DFT results

Fe3Ge [No. 221], neutral iron-site vacancy, Fe-rich case, periodic cell with 32 atoms | PBEsol | E_f: 1.10 eV
Zn3SSeTe [No. 156], neutral selenium-site vacancy, 24-atom supercell, referenced to the pure elements | PBEsol | E_f: 3.38 eV
Ta2VC3 (001) surface [No. 71], film thickness 18.6 Å | PBE | electronic density of states near the Fermi level (within about 0.2 eV): 0.516 states/eV per atom
Sc2Pd3Al3 [P-4m2] | r2SCAN | electronic density of states near the Fermi level (within about 0.4 eV): 0.646 states/eV per atom
Ga2AsBi [No. 21], -1.5% biaxial strain in the (110) plane, indexed on the ordered cell | PBE | calculated gap between the highest occupied and lowest unoccupied levels: 0.000 eV
FeCoNi [No. 10] | PBE | shortest interatomic distance: 2.479 Å
GaBAl2As2Sb2 [No. 8] | PBEsol | shortest interatomic distance: 2.090 Å
Sb2SeTe2 [No. 166], atomically thin sheet, 3 layers thick | r2SCAN+rVV10 (remark: doubtful) | ionization potential: 4.63 eV
Sb2S3 (antimony trisulfide) [No. 166] | HSE06 | calculated VBM–CBM gap: 0.56 eV [lab value: Sb2S3 (Pnma): band gap = 1.63 eV (300 K, direct)]
BiSbTe3 [No. 160], neutral antimony-on-tellurium antisite defect (next to 3 Bi), 35-site supercell | LDA | calculated gap between the highest occupied and lowest unoccupied levels: 0.000 eV
BaPb3 [No. 166] | LDA | lattice parameter a: 7.191 Å | lattice parameter c: 25.16 Å | ρ_calc: 10.07 g/cm3 | average nearest-neighbor distance: 3.321 Å | shortest interatomic distance: 3.162 Å [lab value: a = 7.298, c = 25.765 Å (hR36), density = 9.62 g/cm³ (Mg3In type, single crystal, X-ray density, single-crystal X-ray diffraction)]
In4GaSbAs4 [No. 44] | PET-OMat-S (machine-learned potential) | compression modulus: 47 GPa
Ga2SeS [No. 164], atomically thin sheet, 2 layers thick | PBE+D3(BJ) | electron affinity: 3.77 eV
thortveitite (Sc2Si2O7) [C2/m] | PBE0 | calculated VBM–CBM gap: 7.35 eV
Li3PS2Se2 [P-421m] | PBE | lattice parameter a: 6.170 Å | lattice parameter c: 9.100 Å | ρ_calc: 2.625 g/cm3 | average nearest-neighbor distance: 2.292 Å | shortest interatomic distance: 2.080 Å
AlGa2B3N3As3 [No. 189] | MACE-MPA-0+D3(BJ) (machine-learned potential) (remark: doubtful: the cell and its end members may not have kept one structure) | mixing enthalpy with respect to P-6m2 GaBNAs and P-6m2 AlBNAs: -1.739 meV/atom
beta-silicon nitride | PBE (remark: doubtful: it includes the strain energy of another functional's geometry) | heat of formation: -1.10 eV per atom [lab value: formation enthalpy = -828 kJ/mol (powder, 298.15 K, fluorine combustion calorimetry)]
2H-molybdenum ditelluride [No. 194], atomically thin sheet, 2 layers thick | HSE06@PBE | calculated VBM–CBM gap: 1.39 eV [lab value: MoTe2 (P63/mmc): optical gap = 1.1 eV (nanostructure, 1 layer, absorption spectrum)]
Hf3Ta2S6Se4 [No. 156], arsenic atom occupying a selenium lattice site (site 4 of 4), 1 out of 12 | PET-OMAD-S (machine-learned potential) (remark: doubtful: it includes the strain energy of another functional's geometry) | substitution energy: 1.87 eV
PbSbS2Br (100) surface [No. 12], film thickness 6.8 Å | PBEsol | calculated VBM–CBM gap: 0.33 eV
La6GaAs [No. 123], silicon atom occupying an arsenic lattice site, 1 out of 4 | optB88-vdW | electronic density of states near the Fermi level (within about 0.4 eV): 1.175 states/eV per atom
NbW3Ti2C6 (010) surface [No. 12], film thickness 4.6 Å | PBE (remark: doubtful: it includes the strain energy of another functional's geometry) | surface energy γ: 3.00 J/m^2
LiCuBi2O6 [No. 155] | PBE | heat of formation: -0.94 eV per atom
Ta2NbC3 [P-3m1], neutral Nb vacancy, 24-atom cell, from the pure elements | PET-OMat-S (machine-learned potential) | E_f: 3.73 eV
BaCuO2 (barium cuprate) [No. 63], nitrogen atom occupying an oxygen lattice site (6-fold site), 6.25% N substitution | PBEsol | electronic density of states near the Fermi level (within about 0.4 eV): 0.293 states/eV per atom
SnGeSe4 [No. 164] | vdW-DF-C09 (remark: doubtful) | electronic density of states near the Fermi level (within about 0.4 eV): 0.228 states/eV per atom
Sn2Ge3SeTe4 [Cm], (010) surface, 8.5 Å film | PBE (remark: doubtful: the k-mesh, or the interpolation on it, may be too coarse) | electron affinity: 3.97 eV
Ti2CN [No. 12], oxygen atom occupying a nitrogen lattice site, 12.5% O substitution | PBEsol | electronic density of states near the Fermi level (within about 0.4 eV): 0.323 states/eV per atom
SnNbVS6 [No. 8], atomically thin sheet, 2 layers thick | r2SCAN | net magnetic moment μ: 0.19 Bohr magnetons per atom
FePd (iron palladium) [No. 194], neutral iron-site vacancy, 36-site supercell | PBEsol | electronic density of states near the Fermi level (within about 0.4 eV): 0.980 states/eV per atom | spin polarization ratio near the Fermi energy: -61.91 % | total magnetization of the cell: 54.41 μB | maximum local spin moment: 2.909 μB
Sr2MgH6 (10-10) surface [No. 164], film thickness 18.7 Å | PBE0@PBE | calculated smallest direct gap: 3.150 eV
Sr4BiSb [I4mm], (100) surface, 7.5 Å film | PBEsol | WF: 2.71 eV